Relaxed structures from a DFT study of Fe on Ti's site in Pb2ZrTiO6 (R3m)

They can include metastable forms and reference structures, such as a clean host or a free molecule. Learned potentials proposed many of the starting structures, and made any amorphous part.

A periodic cell (FeO36Pb12Ti5Zr6, charge -2, atomic moments summing to 3.9 μB), relaxed in r2SCAN with forces of up to 0.16 eV/Å left:
60
Lattice="5.7339 -6.621 -4.7477 -2.867 8.2762 -4.7477 5.7339 6.621 4.7477" pbc="T T T"
O 4.261 2.437 -7.651
Pb 2.87 4.85 -7.129
Fe 2.873 1.656 -6.285
O 5.791 -1.681 -5.286
O 4.357 0.717 -5.26
O 2.892 3.435 -5.271
O 1.408 5.813 -5.269
O 4.302 5.845 -5.285
O 7.163 5.763 -5.33
Pb 2.865 -1.446 -4.818
Pb 5.591 3.236 -4.81
Pb 0.088 3.319 -4.779
Pb -2.847 8.266 -4.735
Zr 5.733 -0.021 -3.862
Zr 8.587 4.904 -3.903
Zr 2.873 4.986 -3.862
O 7.304 -0.83 -2.86
O 5.726 1.745 -2.884
O 4.374 4.06 -2.858
O 7.078 4.06 -2.855
O 8.581 6.66 -2.94
O 2.851 6.755 -2.863
O 4.247 9.034 -2.881
O 1.538 9.082 -2.872
O 7.219 9.085 -2.911
O 4.211 -0.887 -2.845
O 1.377 4.058 -2.847
Pb 8.574 1.611 -2.432
Pb 2.87 1.719 -2.437
Pb -0.125 6.67 -2.399
Pb 5.892 6.773 -2.417
Ti 2.874 -1.653 -1.5
Ti 8.606 -1.664 -1.498
Ti -0.011 3.314 -1.499
Ti 5.745 3.347 -1.52
Ti 2.872 8.257 -1.511
O 2.864 0.01 -0.571
O 8.615 0.011 -0.579
O 7.136 2.435 -0.584
O 1.431 2.462 -0.576
O 4.287 2.481 -0.592
O 10.03 2.496 -0.567
O 2.908 9.932 -0.593
O 4.297 12.409 -0.563
O 5.719 4.934 -0.535
O 4.284 7.435 -0.545
O 7.128 7.359 -0.497
O 1.452 7.458 -0.544
Pb 5.762 0.011 -0.028
Pb 2.864 4.983 -0.036
Zr 8.592 1.717 0.848
Zr 2.895 1.667 0.855
Zr 5.731 6.632 0.878
O 2.817 3.417 1.872
O 8.58 3.413 1.911
O 4.219 5.706 1.88
O 7.236 5.728 1.896
O 5.703 8.379 1.885
O 4.414 10.736 1.882
Pb 5.772 3.345 2.319

A periodic cell (FeO36Pb12Ti5Zr6, atomic moments summing to 1.9 μB), relaxed in r2SCAN with forces of up to 0.29 eV/Å left:
60
Lattice="5.7339 -6.621 -4.7477 -2.867 8.2762 -4.7477 5.7339 6.621 4.7477" pbc="T T T"
O 4.205 2.428 -7.547
Pb 2.876 4.899 -7.161
Fe 2.871 1.658 -6.349
O 4.219 0.83 -5.354
O 2.825 3.244 -5.358
O 5.714 -1.639 -5.315
O 1.429 5.77 -5.308
O 4.313 5.755 -5.309
O 7.177 5.824 -5.293
Pb 2.887 -1.529 -4.815
Pb 0.083 3.291 -4.808
Pb 5.692 3.282 -4.802
Zr 5.75 -0.017 -3.87
Zr 8.61 4.947 -3.873
Zr 2.868 4.989 -3.862
O 7.25 -0.855 -2.854
O 4.196 -0.847 -2.861
O 5.714 1.751 -2.878
O 4.351 4.034 -2.869
O 1.365 4.053 -2.862
O 7.077 4.094 -2.857
O 2.86 6.711 -2.862
O 1.514 9.048 -2.869
O 4.225 9.051 -2.869
O 8.593 6.747 -2.817
O 7.271 9.03 -2.809
Pb 2.906 1.704 -2.472
Pb 8.636 1.653 -2.43
Pb -0.036 6.672 -2.422
Pb 5.812 6.683 -2.432
Ti 2.878 -1.654 -1.501
Ti 8.609 -1.666 -1.488
Ti 0.006 3.316 -1.502
Ti 5.748 3.315 -1.509
Ti 2.867 8.288 -1.493
O 8.611 -0.006 -0.55
O 7.158 2.453 -0.553
O 5.719 4.966 -0.572
O 1.416 7.475 -0.559
O 4.293 7.461 -0.556
O 7.199 7.451 -0.569
O 2.862 9.949 -0.559
O 2.841 -0.003 -0.542
O 1.42 2.482 -0.537
O 4.304 2.478 -0.543
O 10.055 2.452 -0.547
O 4.289 12.449 -0.541
Pb 5.754 0.035 -0.026
Pb 2.899 4.969 -0.035
Zr 2.871 1.653 0.871
Zr 8.616 1.68 0.878
Zr 5.75 6.632 0.863
O 2.861 3.417 1.877
O 8.597 3.401 1.902
O 4.229 5.745 1.878
O 7.236 5.719 1.883
O 5.72 8.376 1.884
O 4.375 10.713 1.903
Pb 5.764 3.352 2.318
Pb 5.749 6.614 4.66

A periodic cell (FeO36Pb12Ti5Zr6, atomic moments summing to 3.9 μB), relaxed in r2SCAN with forces of up to 0.14 eV/Å left:
60
Lattice="5.7339 -6.621 -4.7477 -2.867 8.2762 -4.7477 5.7339 6.621 4.7477" pbc="T T T"
O 4.293 2.424 -7.691
Fe 2.848 1.659 -6.303
O 2.913 3.245 -5.354
O 5.654 -1.63 -5.322
O 4.204 0.894 -5.342
O 4.316 5.746 -5.3
O 1.45 5.77 -5.338
O 7.185 5.816 -5.3
Pb 2.89 -1.634 -4.797
Pb 5.657 3.302 -4.805
Zr 5.761 -0.02 -3.873
Zr 2.842 4.992 -3.878
Zr 8.577 4.978 -3.86
O 4.157 -0.852 -2.896
O 5.655 1.75 -2.885
O 1.322 4.047 -2.889
O 4.303 4.022 -2.871
O 2.865 6.703 -2.866
O 1.556 9.048 -2.875
O 7.188 -0.896 -2.839
O 7.035 4.118 -2.84
O 8.619 6.745 -2.806
O 4.271 9.015 -2.833
O 7.302 9.03 -2.78
Pb 3.014 1.753 -2.516
Pb -0.079 6.748 -2.466
Pb 5.861 -3.349 -2.445
Pb 8.763 1.65 -2.448
Pb 5.743 6.676 -2.396
Ti 8.648 -1.664 -1.49
Ti 2.914 -1.636 -1.5
Ti 0.032 3.34 -1.5
Ti 5.79 3.31 -1.501
Ti 2.843 8.302 -1.49
O 2.845 -0.021 -0.555
O 4.304 2.445 -0.603
O 1.416 2.498 -0.557
O 1.375 7.472 -0.572
O 8.567 -0.011 -0.534
O 7.146 2.476 -0.507
O 10.045 2.467 -0.527
O 5.632 4.929 -0.532
O 4.214 7.402 -0.527
O 7.072 7.4 -0.535
O 2.895 9.932 -0.535
O 4.32 12.409 -0.514
Pb 0.165 0.051 -0.08
Pb 2.947 5.032 -0.062
Pb 5.839 0.023 -0.04
Pb 5.704 9.939 -0.042
Zr 2.952 1.702 0.847
Zr 8.663 1.642 0.885
Zr 5.769 6.628 0.88
O 2.846 3.427 1.883
O 8.554 3.387 1.887
O 7.173 5.658 1.929
O 4.15 5.786 1.887
O 5.607 8.364 1.909
O 4.33 10.69 1.897
Pb 5.888 3.372 2.307

A periodic cell (FeO36Pb12Ti5Zr6, charge +2, atomic moments summing to 2 μB), relaxed in r2SCAN with forces of up to 0.21 eV/Å left:
60
Lattice="5.7339 -6.621 -4.7477 -2.867 8.2762 -4.7477 5.7339 6.621 4.7477" pbc="T T T"
O 2.974 0.129 -7.555
O 4.093 2.52 -7.518
Fe 2.855 1.642 -6.323
O 2.64 3.206 -5.371
O 5.521 -1.637 -5.313
O 4.193 1.007 -5.336
O 4.41 5.59 -5.289
O 1.519 5.871 -5.321
O 7.259 5.921 -5.289
Pb 2.939 -1.605 -4.792
Pb 0.045 3.305 -4.805
Pb 5.746 3.288 -4.79
Zr 2.883 4.971 -3.863
Zr 8.611 4.967 -3.859
Zr 5.835 -0.063 -3.848
O 3.072 -3.216 -2.876
O 4.15 -0.707 -2.879
O 5.826 1.738 -2.879
O 0.147 1.764 -2.879
O 4.275 3.909 -2.86
O 6.977 4.216 -2.87
O 1.233 4.259 -2.861
O 2.996 6.693 -2.861
O 1.438 8.923 -2.872
O 7.197 -1.028 -2.812
O 7.198 8.897 -2.829
O 4.145 9.162 -2.834
Pb 5.672 -3.379 -2.457
Pb 3.007 1.586 -2.507
Pb 8.696 1.698 -2.457
Pb 0.054 6.591 -2.458
Pb 5.766 6.655 -2.454
Ti 2.853 -1.68 -1.487
Ti 8.598 -1.677 -1.47
Ti 0.034 3.282 -1.494
Ti 5.755 3.298 -1.502
Ti 2.875 8.28 -1.483
O 10.119 2.322 -0.558
O 7.226 2.566 -0.55
O 5.572 4.964 -0.563
O 1.438 7.343 -0.583
O 7.281 7.358 -0.63
O 8.519 -0.054 -0.5
O 2.775 -0.025 -0.534
O 4.358 2.374 -0.536
O 1.47 2.611 -0.503
O 4.345 7.568 -0.534
O 2.673 9.925 -0.537
O 4.396 12.291 -0.513
Pb 5.68 0.008 -0.05
Pb 2.981 4.88 -0.057
Zr 2.823 1.609 0.884
Zr 8.571 1.657 0.873
Zr 5.757 6.604 0.886
O 3.083 3.384 1.879
O 7.2 5.619 1.9
O 4.193 5.867 1.905
O 4.259 10.537 1.903
Pb 5.656 3.286 2.285
Pb 5.653 6.598 4.633

A periodic cell (FeO36Pb12Ti5Zr6, charge -4), relaxed in r2SCAN with forces of up to 0.20 eV/Å left:
60
Lattice="5.7339 -6.621 -4.7477 -2.867 8.2762 -4.7477 5.7339 6.621 4.7477" pbc="T T T"
O 4.296 2.416 -7.799
Pb 2.887 4.234 -7.136
Fe 2.739 1.127 -5.549
O 4.685 1.024 -5.365
O 5.532 -1.703 -5.267
O 4.316 5.678 -5.295
O 1.43 5.743 -5.204
O 7.205 5.875 -5.222
O 2.777 3.12 -5.069
Pb 2.852 -1.492 -4.906
Pb 0.027 3.409 -4.897
Pb 5.691 3.192 -4.835
Zr 5.746 -0.088 -3.903
Zr 2.866 4.978 -3.837
Zr 8.602 5.04 -3.807
O 7.196 9.007 -3.183
O 7.322 -0.929 -2.924
O 5.652 1.677 -2.882
O 7.155 3.888 -2.898
O 2.941 6.702 -2.855
O 4.194 -0.854 -2.792
Pb 2.91 1.497 -2.832
O 1.338 4.139 -2.758
O 4.401 4.055 -2.823
Pb 5.846 6.986 -2.751
O 1.465 8.969 -2.848
O 4.281 8.991 -2.849
Pb 8.629 1.823 -2.58
Pb -0.145 7.007 -2.584
O 8.53 6.418 -2.35
Ti 5.728 3.368 -1.559
Ti 2.934 -1.657 -1.47
Ti 8.513 -1.684 -1.508
Ti 0.043 3.382 -1.543
Ti 2.864 8.298 -1.486
O 6.552 7.828 -0.82
O 10.052 2.314 -0.662
O 7.139 2.351 -0.651
O 8.452 -0.097 -0.551
O 5.89 4.959 -0.571
O 2.967 -0.057 -0.498
O 1.5 7.347 -0.539
O 2.856 9.898 -0.54
O 1.328 2.519 -0.434
O 4.474 2.515 -0.444
O 4.115 7.356 -0.405
O 4.293 12.462 -0.391
Pb 0.006 0.254 -0.259
Pb 5.743 0.027 -0.057
Pb 2.985 5.225 -0.074
Zr 2.94 1.775 0.727
Zr 8.535 1.814 0.77
Zr 5.858 6.686 0.752
O 4.325 5.671 1.847
O 5.89 8.324 1.91
O 4.306 10.531 1.879
O 2.966 3.337 1.978
O 7.195 5.631 2.01
O 8.615 3.262 2.124
Pb 5.683 3.618 2.352

A periodic cell (FeO36Pb12Ti5Zr6, charge -4, atomic moments summing to 3.9 μB), relaxed in r2SCAN with forces of up to 0.12 eV/Å left:
60
Lattice="5.7339 -6.621 -4.7477 -2.867 8.2762 -4.7477 5.7339 6.621 4.7477" pbc="T T T"
O 4.384 2.272 -7.665
Pb 2.913 4.907 -7.141
Fe 2.875 1.695 -6.278
O 5.99 -1.673 -5.262
O 4.279 0.542 -5.267
O 3.127 3.393 -5.277
O 7.071 5.586 -5.269
O 4.196 5.945 -5.27
O 1.316 5.604 -5.249
Pb 2.777 -1.396 -4.886
Pb 5.618 3.309 -4.837
Pb 0.004 3.396 -4.815
Zr 5.721 -0.029 -3.895
Zr 8.571 4.941 -3.925
Zr 2.872 5.006 -3.877
O 7.366 -0.704 -2.86
O 5.588 1.738 -2.9
O 4.471 4.23 -2.866
O -1.211 4.292 -2.883
O 8.461 6.671 -2.894
O 4.337 8.872 -2.867
O 7.258 9.178 -2.915
O 4.325 -1.052 -2.814
O 1.6 -0.719 -2.846
O 1.485 3.906 -2.841
O 7.238 3.91 -2.802
O 2.701 6.724 -2.833
O 1.635 9.244 -2.836
Pb 8.496 1.654 -2.469
Pb -0.156 6.666 -2.456
Pb 5.815 6.84 -2.459
Pb 2.828 1.72 -2.446
Ti 5.733 3.367 -1.552
Ti 2.877 -1.638 -1.542
Ti 8.613 -1.635 -1.522
Ti -0.02 3.307 -1.529
Ti 2.84 8.27 -1.531
O 7.065 2.232 -0.569
O 4.199 2.567 -0.583
O 9.95 2.618 -0.564
O 4.219 12.54 -0.559
O 3.047 -0.007 -0.53
O 8.758 -0.006 -0.546
O 1.364 2.321 -0.541
O 5.872 4.888 -0.458
O 4.2 7.281 -0.512
O 7.042 7.396 -0.526
O 1.381 7.581 -0.52
O 3.11 9.932 -0.54
Pb 5.768 0.051 -0.068
Pb 2.827 5.004 -0.08
Pb 0.027 0.04 0.02
Zr 2.911 1.673 0.833
Zr 8.595 1.728 0.827
Zr 5.692 6.652 0.865
O 2.656 3.396 1.902
O 8.391 3.382 1.922
O 4.334 5.543 1.918
O 5.576 8.373 1.9
Pb 5.761 3.384 2.288

A periodic cell (FeO36Pb12Ti5Zr6, charge -3, atomic moments summing to 3.2 μB), relaxed in r2SCAN with forces of up to 0.18 eV/Å left:
60
Lattice="5.7339 -6.621 -4.7477 -2.867 8.2762 -4.7477 5.7339 6.621 4.7477" pbc="T T T"
Pb 2.845 1.64 -9.399
O 4.261 2.488 -7.72
Pb 2.829 4.459 -7.195
Fe 2.846 1.25 -5.708
O 5.526 -1.678 -5.279
O 4.669 0.996 -5.34
O 4.342 5.698 -5.272
O 7.192 5.807 -5.302
O 2.675 3.35 -5.194
O 1.456 5.904 -5.224
Pb 2.954 -1.512 -4.892
Pb 0.135 3.276 -4.844
Pb 5.706 3.255 -4.828
Zr 5.816 -0.078 -3.882
Zr 8.618 4.93 -3.901
Zr 2.859 4.966 -3.842
O 7.165 9.059 -3.011
O 7.314 -0.968 -2.884
O 4.168 -0.783 -2.88
O 5.658 1.684 -2.87
O 7.088 3.98 -2.905
O 2.939 6.728 -2.865
O 1.455 8.936 -2.892
O 4.346 4.013 -2.84
O 1.281 4.172 -2.809
O 8.52 6.596 -2.8
O 4.256 9.024 -2.813
Pb 3.068 1.495 -2.672
Pb 5.854 6.886 -2.613
Pb 8.714 1.792 -2.488
Pb -0.035 6.887 -2.521
Ti 2.884 -1.694 -1.492
Ti 8.534 -1.674 -1.479
Ti 0.042 3.329 -1.498
Ti 5.743 3.365 -1.534
Ti 2.896 8.251 -1.498
O 6.714 7.648 -0.655
O 2.904 0.002 -0.582
O 7.17 2.443 -0.627
O 10.051 2.374 -0.59
O 5.759 4.964 -0.564
O 1.495 7.306 -0.578
O 2.759 9.906 -0.605
O 8.525 -0.074 -0.521
O 4.42 2.487 -0.501
O 1.413 2.614 -0.473
O 4.319 12.42 -0.5
O 4.147 7.394 -0.425
Pb 5.671 -0.053 -0.054
Pb 2.984 5.079 -0.071
Zr 2.898 1.714 0.749
Zr 8.518 1.757 0.814
Zr 5.77 6.618 0.898
O 3.024 3.349 1.932
O 4.259 5.69 1.886
O 7.236 5.672 1.902
O 5.791 8.367 1.905
O 4.258 10.559 1.924
O 8.704 3.347 2.024
Pb 5.578 3.428 2.298

A periodic cell (FeO36Pb12Ti5Zr6, charge -1, atomic moments summing to 4.8 μB), relaxed in r2SCAN with forces of up to 0.16 eV/Å left:
60
Lattice="5.7339 -6.621 -4.7477 -2.867 8.2762 -4.7477 5.7339 6.621 4.7477" pbc="T T T"
O 4.289 2.433 -7.645
Pb 3.009 4.861 -7.177
Fe 2.832 1.649 -6.261
O 5.775 -1.657 -5.31
O 4.356 0.82 -5.294
O 3.025 3.366 -5.301
O 1.387 5.746 -5.275
O 7.153 5.785 -5.292
O 4.279 5.876 -5.297
Pb 5.543 3.188 -4.847
Zr 5.705 -0.028 -3.874
Zr 8.544 4.924 -3.895
Zr 2.852 4.982 -3.87
O 4.198 -0.917 -2.853
O 7.277 -0.812 -2.866
O 5.697 1.74 -2.874
O 4.408 4.103 -2.876
O 2.889 6.724 -2.854
O 8.688 6.688 -2.892
O 4.307 8.976 -2.876
O 7.283 9.086 -2.882
O 1.423 3.991 -2.846
O 7.144 4.029 -2.785
O 1.585 9.101 -2.847
Pb -0.213 6.62 -2.462
Pb 8.513 1.629 -2.45
Pb 2.844 1.753 -2.444
Pb 5.696 6.729 -2.41
Ti 8.631 -1.662 -1.499
Ti 2.912 -1.64 -1.489
Ti -0.015 3.311 -1.497
Ti 5.741 3.34 -1.516
Ti 2.828 8.273 -1.501
O 8.593 0.015 -0.579
O 1.387 2.438 -0.553
O 4.244 2.521 -0.598
O 9.985 2.555 -0.576
O 4.277 7.385 -0.563
O 3.004 9.924 -0.557
O 4.292 12.439 -0.563
O 2.858 -0.003 -0.548
O 7.095 2.406 -0.54
O 5.75 4.934 -0.528
O 7.132 7.417 -0.535
O 1.47 7.482 -0.504
Pb 0.102 -0.005 -0.008
Pb 5.858 0.008 -0.044
Pb 2.852 5.021 -0.05
Pb 8.543 5.044 -0.04
Pb 5.693 9.971 -0.045
Zr 2.949 1.667 0.866
Zr 8.65 1.678 0.859
Zr 5.72 6.653 0.877
O 2.743 3.408 1.896
O 8.479 3.407 1.885
O 4.217 5.688 1.876
O 7.215 5.741 1.897
O 5.648 8.39 1.886
O 4.453 10.804 1.853
Pb 5.886 3.397 2.29

A periodic cell (FeO36Pb12Ti5Zr6, charge +1, atomic moments summing to 2.8 μB), relaxed in r2SCAN with forces of up to 0.29 eV/Å left:
60
Lattice="5.7339 -6.621 -4.7477 -2.867 8.2762 -4.7477 5.7339 6.621 4.7477" pbc="T T T"
O 4.176 2.405 -7.556
Fe 2.868 1.654 -6.329
O 4.2 0.868 -5.371
O 2.851 3.195 -5.382
O 5.705 -1.629 -5.322
O 4.312 5.731 -5.305
O 1.436 5.754 -5.321
O 7.176 5.822 -5.286
Pb 2.891 -1.593 -4.793
Pb 0.02 3.321 -4.793
Pb 5.718 3.3 -4.792
Zr 5.776 -0.022 -3.853
Zr 2.865 5.01 -3.852
Zr 8.605 4.961 -3.866
O 4.204 -0.859 -2.871
O 5.701 1.749 -2.866
O 4.338 4.03 -2.866
O 1.358 4.06 -2.873
O 7.068 4.095 -2.858
O 1.507 9.04 -2.861
O 4.219 9.056 -2.862
O 7.239 -0.88 -2.84
O 2.864 6.709 -2.848
O 8.593 6.764 -2.824
O 7.278 9.013 -2.811
Pb 2.92 1.717 -2.468
Pb 5.743 -3.318 -2.434
Pb 8.651 1.665 -2.425
Pb 0.001 6.662 -2.437
Pb 5.761 6.671 -2.444
Ti 8.608 -1.674 -1.479
Ti 2.878 -1.645 -1.5
Ti 0.012 3.317 -1.501
Ti 5.753 3.32 -1.507
Ti 2.869 8.298 -1.484
O 5.719 4.982 -0.578
O 1.408 7.476 -0.554
O 4.313 7.475 -0.56
O 7.252 7.471 -0.621
O 2.851 -0.008 -0.538
O 8.608 -0.014 -0.542
O 1.423 2.491 -0.536
O 4.298 2.482 -0.532
O 7.154 2.461 -0.542
O 10.055 2.453 -0.546
O 2.862 9.95 -0.548
O 4.297 12.439 -0.54
Pb 5.748 0.07 -0.037
Pb 2.902 4.938 -0.041
Zr 2.869 1.653 0.876
Zr 8.614 1.671 0.88
Zr 5.73 6.621 0.88
O 2.866 3.413 1.881
O 8.6 3.403 1.889
O 7.239 5.724 1.875
O 4.229 5.752 1.886
O 5.719 8.373 1.88
O 4.372 10.703 1.891
Pb 5.778 3.34 2.314
Pb 5.742 6.613 4.641

A periodic cell (FeO36Pb12Ti5Zr6, atomic moments summing to 3.9 μB), relaxed in r2SCAN with forces of up to 0.21 eV/Å left:
60
Lattice="5.7339 -6.621 -4.7477 -2.867 8.2762 -4.7477 5.7339 6.621 4.7477" pbc="T T T"
O 4.26 2.476 -7.64
Fe 2.842 1.677 -6.273
O 5.705 -1.592 -5.293
O 4.167 0.841 -5.297
O 2.968 3.25 -5.299
O 4.263 5.801 -5.26
O 1.362 5.772 -5.226
O 7.112 5.787 -5.217
Pb 2.81 -1.413 -4.821
Pb 5.645 3.311 -4.75
Zr 5.76 -0.016 -3.824
Zr 2.837 5.017 -3.833
Zr 8.549 4.998 -3.833
O 4.131 -0.841 -2.847
O 7.197 -0.842 -2.781
O 5.595 1.752 -2.832
O 1.341 4.047 -2.829
O 7.093 4.048 -2.757
O 4.342 4.086 -2.829
O 2.834 6.708 -2.794
O 8.616 6.767 -2.772
O 4.316 8.955 -2.807
O 1.597 9.11 -2.806
O 7.269 9.046 -2.675
Pb 5.982 -3.395 -2.456
Pb 3.005 1.775 -2.466
Pb 8.676 1.729 -2.369
Pb -0.086 6.633 -2.412
Pb 5.687 6.779 -2.369
Ti 2.934 -1.636 -1.479
Ti 8.643 -1.631 -1.439
Ti 0.026 3.337 -1.445
Ti 5.766 3.349 -1.446
Ti 2.818 8.326 -1.439
O 4.245 2.521 -0.554
O 2.794 0.02 -0.521
O 8.549 0.004 -0.477
O 1.38 2.518 -0.484
O 10.005 2.521 -0.482
O 5.65 4.919 -0.451
O 7.105 7.345 -0.466
O 4.221 7.395 -0.492
O 1.363 7.537 -0.499
O 2.967 9.947 -0.478
O 4.247 12.516 -0.46
O 7.097 2.425 -0.446
Pb 0.249 0.014 -0.082
Pb 5.922 0.045 -0.018
Pb 2.934 4.99 -0.03
Pb 5.678 10.008 -0.007
Zr 2.98 1.669 0.896
Zr 8.687 1.708 0.948
Zr 5.705 6.681 0.931
O 2.745 3.418 1.929
O 4.369 10.79 1.927
O 8.454 3.373 2.027
O 4.166 5.723 1.952
O 7.146 5.697 1.953
O 5.575 8.401 1.969
Pb 5.913 3.452 2.311

A periodic cell (FeO36Pb12Ti5Zr6, charge -2, atomic moments summing to 3.9 μB), relaxed in r2SCAN with forces of up to 0.37 eV/Å left:
60
Lattice="5.7339 -6.621 -4.7477 -2.867 8.2762 -4.7477 5.7339 6.621 4.7477" pbc="T T T"
O 3.09 0.047 -7.694
O 4.161 2.606 -7.673
Pb 2.976 4.787 -7.172
Fe 2.821 1.619 -6.269
O 5.671 -1.652 -5.31
O 4.523 0.962 -5.282
O 2.885 3.432 -5.264
O 4.332 5.785 -5.302
O 7.206 5.9 -5.303
O 1.427 5.91 -5.244
Pb 5.497 3.169 -4.886
Pb 0.002 3.355 -4.805
Pb -2.838 8.261 -4.744
Zr 5.663 -0.038 -3.876
Zr 8.544 4.909 -3.907
Zr 2.854 4.985 -3.877
O 7.211 -0.915 -2.871
O 5.911 1.744 -2.87
O 0.144 1.758 -2.857
O 4.339 3.982 -2.855
O 1.338 4.156 -2.853
O 3.051 6.755 -2.864
O 7.122 8.959 -2.899
O 4.144 9.195 -2.896
O 4.105 -0.768 -2.846
O 7.055 4.201 -2.781
O 1.434 8.937 -2.828
Pb 8.414 1.601 -2.489
Pb 2.748 1.702 -2.466
Pb -0.191 6.639 -2.453
Pb 5.785 6.723 -2.416
Ti 2.888 -1.655 -1.504
Ti 8.611 -1.663 -1.513
Ti -0.049 3.313 -1.511
Ti 5.697 3.346 -1.52
Ti 2.838 8.262 -1.508
O 2.692 0.002 -0.558
O 8.439 0.026 -0.584
O 4.343 2.372 -0.581
O 1.479 2.579 -0.579
O 7.188 2.572 -0.567
O 4.391 7.558 -0.577
O 2.82 9.92 -0.565
O 4.355 12.287 -0.586
O 10.094 2.432 -0.54
O 5.606 4.936 -0.521
O 7.201 7.226 -0.503
O 1.594 7.335 -0.48
Pb 2.788 5.008 -0.056
Pb 8.458 5.033 -0.078
Pb 5.807 -0.011 -0.045
Zr 2.92 1.665 0.845
Zr 8.607 1.693 0.838
Zr 5.69 6.641 0.874
O 2.878 3.41 1.889
O 8.635 3.421 1.894
O 7.126 5.613 1.891
O 4.118 5.835 1.874
O 4.375 10.639 1.854
Pb 5.855 3.335 2.283

A periodic cell (FeO36Pb12Ti5Zr6, charge -3, atomic moments summing to 3.1 μB), relaxed in r2SCAN with forces of up to 0.21 eV/Å left:
60
Lattice="5.7339 -6.621 -4.7477 -2.867 8.2762 -4.7477 5.7339 6.621 4.7477" pbc="T T T"
Pb 2.905 1.687 -9.459
O 3.114 0.062 -7.624
O 4.179 2.651 -7.633
Pb 2.905 4.882 -7.141
Fe 2.867 1.686 -6.252
O 5.614 -1.636 -5.285
O 4.384 5.676 -5.27
O 7.254 5.956 -5.25
O 4.544 0.966 -5.241
O 2.741 3.414 -5.246
O 1.505 5.934 -5.234
Pb 2.821 -1.535 -4.801
Pb 5.607 3.194 -4.826
Pb 0.05 3.353 -4.802
Zr 5.736 -0.03 -3.855
Zr 8.578 4.921 -3.881
Zr 2.878 5 -3.844
O 7.074 8.875 -2.879
O 4.118 9.254 -2.865
O 3.016 -3.224 -2.807
O 7.18 -1.041 -2.831
O 4.125 -0.724 -2.82
O 5.959 1.737 -2.845
O 0.174 1.756 -2.84
O 4.299 3.911 -2.841
O 1.304 4.218 -2.835
O 7.021 4.262 -2.772
O 3.069 6.756 -2.835
O 1.432 8.922 -2.805
Pb 8.559 1.6 -2.456
Pb 2.857 1.718 -2.431
Pb -0.142 6.665 -2.418
Pb 5.858 6.736 -2.397
Ti 2.886 -1.652 -1.492
Ti 8.629 -1.671 -1.495
Ti -0.003 3.317 -1.506
Ti 5.754 3.339 -1.503
Ti 2.873 8.253 -1.487
O 8.407 0.032 -0.561
O 4.396 2.309 -0.566
O 2.705 -0.002 -0.511
O 10.138 2.363 -0.507
O 1.546 2.621 -0.547
O 7.228 2.621 -0.524
O 5.542 4.907 -0.463
O 7.228 7.143 -0.475
O 4.431 7.607 -0.539
O 2.74 9.942 -0.524
O 4.402 12.242 -0.513
O 1.635 7.3 -0.436
Pb 5.777 0.017 -0.025
Pb 2.849 4.993 -0.038
Zr 8.614 1.699 0.85
Zr 2.916 1.672 0.867
Zr 5.735 6.627 0.889
O 3.057 3.419 1.904
O 7.145 5.574 1.947
O 4.091 5.934 1.907
O 4.334 10.601 1.908
Pb 5.819 3.278 2.324

A periodic cell (FeO36Pb12Ti5Zr6, charge -2, atomic moments summing to 3.9 μB), relaxed in r2SCAN with forces of up to 0.21 eV/Å left:
60
Lattice="5.7339 -6.621 -4.7477 -2.867 8.2762 -4.7477 5.7339 6.621 4.7477" pbc="T T T"
O 4.19 2.51 -7.678
Pb 2.761 4.833 -7.162
Fe 2.918 1.627 -6.262
O 4.371 0.763 -5.265
O 2.641 3.419 -5.251
O 4.365 5.7 -5.257
O 7.188 5.819 -5.331
O 1.491 5.934 -5.288
O 5.614 -1.722 -5.234
Pb 0.241 3.134 -4.887
Pb 3.057 -1.575 -4.836
Pb 5.735 3.306 -4.808
Pb 8.547 8.283 -4.731
Zr 5.796 -0.011 -3.865
Zr 8.659 4.891 -3.914
Zr 2.866 4.963 -3.855
O 3.059 -3.215 -2.856
O 4.188 -0.772 -2.85
O 5.758 1.749 -2.874
O 6.955 4.187 -2.903
O 8.501 6.636 -2.918
O 2.882 6.741 -2.852
O 1.427 8.959 -2.889
O 7.141 9.003 -2.894
O 7.238 -0.99 -2.839
O 4.262 3.958 -2.823
O 1.237 4.185 -2.85
O 4.148 9.15 -2.822
Pb 3.07 1.645 -2.498
Pb 8.851 1.635 -2.485
Pb 6.031 6.662 -2.494
Pb -0.003 6.734 -2.407
Ti 2.844 -1.672 -1.496
Ti 8.565 -1.664 -1.485
Ti 0.046 3.312 -1.517
Ti 5.791 3.324 -1.514
Ti 2.915 8.23 -1.514
O 2.843 -0.009 -0.573
O 4.38 2.357 -0.581
O 1.5 2.56 -0.592
O 7.218 2.572 -0.572
O 1.448 7.337 -0.574
O 2.661 9.912 -0.573
O 8.547 -0.033 -0.522
O 10.101 2.354 -0.536
O 5.598 4.926 -0.519
O 7.037 7.437 -0.501
O 4.226 7.487 -0.462
O 4.351 12.33 -0.531
Pb 5.624 -0.04 -0.058
Pb 2.945 5.003 -0.045
Zr 2.836 1.664 0.823
Zr 8.54 1.677 0.845
Zr 5.801 6.561 0.882
O 3.038 3.397 1.868
O 7.23 5.631 1.915
O 4.168 5.826 1.904
O 5.707 8.354 1.892
O 4.236 10.597 2.005
Pb 5.603 3.267 2.306
